Simulation summary

We ran HSE on Mg2Zn3CdSSe5 [P3m1] and found that its calculated band gap is 2.13 eV.
When neutral hydrogen in an interstitial position (H_{i}) in ordered Zn0.5Cd0.5Al2O4 [F-43m] (pure-element reservoirs, 28-atom supercell) is calculated with SevenNet-0 (machine-learned potential), the defect formation energy is 1.85 eV.
We ran r²SCAN on the (100) surface of laurionite-type HPbOBr (d_slab = 7.3 Å) and found that its VBM depth below vacuum is 6.76 eV.
We ran GGA-PBE on a neutral Hf vacancy in HfTa2NbC3 [R3m] (28-atom cell) and found that its average outward relaxation of the first-neighbor shell around the defect is 0.038 Å and its greatest distance moved by any host atom is 0.063 Å.
We ran r²SCAN on In2Ga3As3N2 [C2] and found that its atomic volume is 19.3 Å³ per atom.
When the (11-20) surface of CdInAlO4 [R3m] (d_slab = 5.0 Å) is calculated with PBE+D3, the VBM depth below vacuum is 5.55 eV.
We ran HSE on a neutral oxygen vacancy (VO) (next to 1 Ga and 3 In) in ordered InGa0.5Al0.5O3 [P-6m2] (30 atoms/cell) and found that its calculated width of the largest electronic gap close to EF is 1.379 eV and its calculated energy separation between the highest filled and lowest empty states is 1.368 eV.
When a neutral Li-on-Mn antisite in LiMnNbO4 [P4322] (28-atom cell, from the pure elements) is calculated with GGA-PBE, the defect formation energy is -1.47 eV.
When SrPbGe2O6 [P4/mmm] is calculated with GGA-PBE (remark: doubtful), the D(E) averaged from about 0.4 eV below to about 0.4 eV above EF is 0.025 states/eV per atom.
When spinel magnesium indium sulfide is calculated with DFT-LDA, the atomic volume is 22.0 Å³ per atom. In the lab, it shows a volume of 21.80 Å³/atom (diffraction).
When a freestanding sheet of TiZrNTe2 [R3m] (1-layer) is calculated with PBE+D3(BJ), the D(E) averaged from about 0.2 eV below to about 0.2 eV above EF is 0.405 states/eV per atom.
When germanium at the antimony position (GeSb) in pyrite-type palladium diantimonide (12.5% Ge doping) is calculated with GGA-PBE, the D(E) averaged from about 0.4 eV below to about 0.4 eV above EF is 0.401 states/eV per atom.
When a neutral sulfur antisite on the selenium site (SSe) in selenium disulfide [C2] (in the selenium-rich limit, using a cell of 24 atoms) is calculated with r²SCAN+D3(BJ) (remark: doubtful: it includes the strain energy of another functional's geometry), the defect formation energy is -0.07 eV.
When GeSi2O6 [C2] is calculated with revTPSS, the calculated width of the largest electronic gap close to EF is 4.960 eV and the calculated energy separation between the highest filled and lowest empty states is 4.960 eV.
We ran DFT-LDA on a neutral zirconium vacancy (VZr) (next to 6 N) in Hf3Zr2CN4 [Cm] (30 atoms/cell) and found that its D(E) averaged from about 0.4 eV below to about 0.4 eV above EF is 0.219 states/eV per atom.
When the (100) surface of HfMoO5 [Pmn21] (9.6 Å film) is calculated with GGA-PBE (remark: doubtful: it includes the strain energy of another functional's geometry), the specific surface energy is 0.16 J m⁻².
We ran r²SCAN+D3(BJ) on a sheet of MgCd2Cl6 [P-31m] (2 layers) and found that its VBM depth below vacuum is 8.31 eV.
We ran GGA-PBEsol on the (100) surface of Ag2CuSb [Pmn21] (9.2 Å film) and found that its calculated band gap is 0.00 eV.
When B substituting for Si in SiO2 [P6322] (1 in 12) is calculated with PBEsol+D3 (remark: doubtful: the cell's symmetry or starting geometry may have kept it from a lower structure), the calculated width of the largest electronic gap close to EF is 6.268 eV and the calculated energy separation between the highest filled and lowest empty states is 0.000 eV. In experiments on undoped SiO2 (phase not stated), the band gap is 9.0 eV (indirect).
We ran r²SCAN on chlorine at the oxygen position (Cl_{O}) (next to 1 Ta and 2 V) in TaVO4 [Cmmm] (12.5% Cl doping) (remark: doubtful: the cells may differ in a second way, such as a distortion that only some of them made, so their differences needn't come from the stated change) and found that its D(E) averaged from about 0.4 eV below to about 0.4 eV above EF is 0.258 states/eV per atom, its near-EF spin polarization is 24.22 %, its net μ_spin per cell is 2.235 μB and its highest spin magnetic moment among all atomic sites is 0.801 μB.
We ran DFT-LDA on In3AlP3As [P3m1] and found that its calculated width of the largest electronic gap close to EF is 0.398 eV and its calculated energy separation between the highest filled and lowest empty states is 0.398 eV.
When the (10-10) surface of 4H-silicon carbide (8.0 Å slab, dangling bonds saturated with H) is calculated with PBE0@PBE, the calculated lowest direct bandgap is 4.430 eV. Measurements on bulk SiC (cubic, F-43m) find a smallest direct gap of 6.0 eV (300 K).
When the (100) surface of SiGe [I-4m2] (3.9 Å film, hydrogen-capped) is calculated with SevenNet-l3i5 (machine-learned potential), the surface formation energy with respect to the bulk and H2 molecules is 0.251 J m⁻².
When HfZr3O8 [I-42m] is calculated with GGA-PBE, the electron band mass is 0.85 m₀.
When Ag2S [Cmcm] is calculated with GGA-PBEsol, the calculated width of the largest electronic gap close to EF is 0.972 eV and the calculated energy separation between the highest filled and lowest empty states is 0.972 eV. In experiments on Ag2S (α), the band gap is 1.0 eV (approximate).
We ran GGA-PBE on ScInAl4N6 [Cm] and found that its atomic volume is 12.0 Å³ per atom.
When the (110) surface of HfPdBi [I4mm] (11.9 Å film) is calculated with GGA-PBE, the average nearest-neighbor distance is 2.822 Å, the film thickness measured between the outermost atomic centers is 9.890 Å and the minimum atomic pair distance r_min is 2.609 Å.
We ran DFT-LDA on a freestanding sheet of Nb4FeSe8 [C2/m] (number of layers: 2) (remark: doubtful) and found that its vacuum work function is 5.67 eV.
We ran PBE+D3(BJ) on BiSbTe3 [C2/m] and found that its lattice parameter along the a axis is 20.21 Å, its unit cell dimension b is 4.325 Å, its unit-cell parameter c is 7.505 Å, its mass per unit volume is 7.277 g/cm3, its average nearest-neighbor distance is 3.044 Å and its conventional-cell β is 97.06 deg.
When ordered Ta0.5Nb0.5SeTe [P-6m2] is calculated with GGA-PBEsol (remark: doubtful), the D(E) averaged from about 0.4 eV below to about 0.4 eV above EF is 0.783 states/eV per atom.
When chlorine at the oxygen position (ClO) in cubic magnesium peroxide (12.5% Cl doping) is calculated with HSE06@PBE, the calculated energy separation between the highest filled and lowest empty states is 2.698 eV, the net μ_spin per cell is 1 μB and the highest spin magnetic moment among all atomic sites is 0.361 μB.
We ran HSE06@PBE on the (100) surface of tetragonal rutile tin dioxide (d_slab = 11.9 Å) and found that its EA is 6.40 eV. Measurements on SnO2 (P42/mnm) find an electron affinity of 4.8 eV.